BaMgPt2In (I-4m2) was studied in PET-OMat-S (machine-learned potential), where its bulk modulus B0 equals 70 GPa.

Within SevenNet-0 (machine-learned potential), YNbN2 (Pnma, No. 62) is found to have a bulk modulus B0 of 173 GPa.

La2Ni2Zn (C2/m, No. 12) was studied in PBEsol, where its bulk modulus B0 equals 81 GPa.

LiCa4Sc3 (Cmmm) was studied in HSE06, where its bulk modulus B0 equals 26 GPa.

Within MACE-MPA-0 (machine-learned potential), SrRh2O6 (P-31m, No. 162) is found to have a bulk modulus B0 of 81 GPa.

Within PBEsol, Ti4Mn3Ir (Pmmm, No. 47) is found to have a bulk modulus B0 of 207 GPa.

Pb3SnO (Pm-3m) was studied in r2SCAN, where its bulk modulus B0 equals 59 GPa.

Within PBEsol, Ti3WCu2 (P4/mmm) is found to have a bulk modulus B0 of 156 GPa.

Within PBEsol, CaCu3Si2Ge2O12 (C2/m, No. 12) is found to have a bulk modulus B0 of 238 GPa.

TiWCr2N2 (P4mm, No. 99) was studied in PET-OMat-S (machine-learned potential), where its bulk modulus B0 equals 290 GPa.

Zr3FeN (Cmcm, No. 63) was studied in PBEsol, where its bulk modulus B0 equals 175 GPa.

α-AgGaO2 was studied in r2SCAN, where its bulk modulus B0 equals 160 GPa. When it is measured, the bulk modulus is 172 GPa (delafossite, powder, high-pressure X-ray diffraction).

TiMoN (P4/nmm, No. 129) was studied in PBEsol, where its bulk modulus B0 equals 266 GPa.

MgPt2Si2 (C2/m, No. 12) was studied in PBEsol, where its bulk modulus B0 equals 147 GPa.

Within SevenNet-0 (machine-learned potential), Mn4AlSnC2 (P-6m2) (remark: not the ground state) is found to have a bulk modulus B0 of 186 GPa.

Within MACE-MPA-0 (machine-learned potential), SrCuMnTe3 (P2_1/m, No. 11) is found to have a bulk modulus B0 of 35 GPa.